Formula	Space group	System	expt.	Method	Remark	Result
Na5H4F	R-3m	neutral Li interstitial, 40-atom cell	-	PBEsol	-	calculated largest spacing between adjacent energy levels near the Fermi level 3.434 eV; calculated energy gap between occupied and unoccupied states 0.000 eV
wurtzite magnesium selenide	-	substitutional antimony impurity at the selenium site (Sb_Se), 1 out of 24	undoped MgSe (zinc blende, F-43m): band gap 4.05 eV (300 K)	MGGAC	-	calculated largest spacing between adjacent energy levels near the Fermi level 2.338 eV; calculated energy gap between occupied and unoccupied states 1.007 eV
InGa4Al3N8	Pm	neutral Ga-on-In antisite, 64-atom cell	-	vdW-DF2	-	calculated largest spacing between adjacent energy levels near the Fermi level 2.347 eV; calculated energy gap between occupied and unoccupied states 2.347 eV
CsCaI3	Cmcm	-	-	HSE06	-	calculated largest spacing between adjacent energy levels near the Fermi level 4.606 eV; calculated energy gap between occupied and unoccupied states 4.606 eV
GeC (germanium carbide)	P2/m	neutral interstitial oxygen atom (O_i), 32-atom supercell	-	HSE06+D3(BJ)	-	calculated largest spacing between adjacent energy levels near the Fermi level 0.636 eV; calculated energy gap between occupied and unoccupied states 0.636 eV
Pb4Sn3S7	C2	-	-	HSE06	-	calculated largest spacing between adjacent energy levels near the Fermi level 0.313 eV; calculated energy gap between occupied and unoccupied states 0.313 eV
Sn2Ge6Se7Te	Pm	neutral Ge-on-Sn antisite (site 1 of 2), 32-atom cell	-	HSE06	-	calculated largest spacing between adjacent energy levels near the Fermi level 1.253 eV; calculated energy gap between occupied and unoccupied states 1.253 eV
InCuSrS3	Cmcm	neutral vacant strontium site (Va_Sr), 36-atom supercell	-	r2SCAN	-	calculated largest spacing between adjacent energy levels near the Fermi level 1.186 eV; calculated energy gap between occupied and unoccupied states 0.000 eV
In4ZnCdO8	C2/m	-	-	HSEsol	-	calculated largest spacing between adjacent energy levels near the Fermi level 1.638 eV; calculated energy gap between occupied and unoccupied states 1.638 eV
c-Zr3N4	I-43d	Gd substituting for Zr, 1 in 12	undoped Zr3N4 (cubic (c-Zr3N4), I-43d): band gap 1.6 eV	PBEsol	-	calculated largest spacing between adjacent energy levels near the Fermi level 0.722 eV; calculated energy gap between occupied and unoccupied states 0.000 eV
Cd3LiRbO4	Cm	-	-	r2SCAN+rVV10	-	calculated largest spacing between adjacent energy levels near the Fermi level 1.184 eV; calculated energy gap between occupied and unoccupied states 1.184 eV
TaVO5	Pnma	Zn substituting for V, 1 in 4	-	DD-r2SCANH	doubtful	calculated largest spacing between adjacent energy levels near the Fermi level 1.595 eV
paraelectric SbSI	Pnma	neutral Cu interstitial, 24-atom cell	undoped SbSI (paraelectric, Pnma): optical gap 1.95 eV (300 K, optical absorption edge)	HSE06+D3(BJ)	-	calculated largest spacing between adjacent energy levels near the Fermi level 2.081 eV; calculated energy gap between occupied and unoccupied states 0.000 eV
BiSb5Se2Te7	P3m1	-	-	HISS	-	calculated largest spacing between adjacent energy levels near the Fermi level 0.588 eV; calculated energy gap between occupied and unoccupied states 0.588 eV
AuSrP	P213	substitutional yttrium impurity at the strontium site (Y_Sr), 1 out of 8	-	r2SCAN+rVV10	-	calculated largest spacing between adjacent energy levels near the Fermi level 0.727 eV; calculated energy gap between occupied and unoccupied states 0.000 eV
LaScO3	P-6m2	neutral Sc-on-La antisite, 45-atom cell	undoped LaScO3 (Pnma): band gap 6.0 eV (onset of optical conductivity)	optB86b-vdW	-	calculated largest spacing between adjacent energy levels near the Fermi level 1.535 eV; calculated energy gap between occupied and unoccupied states 1.535 eV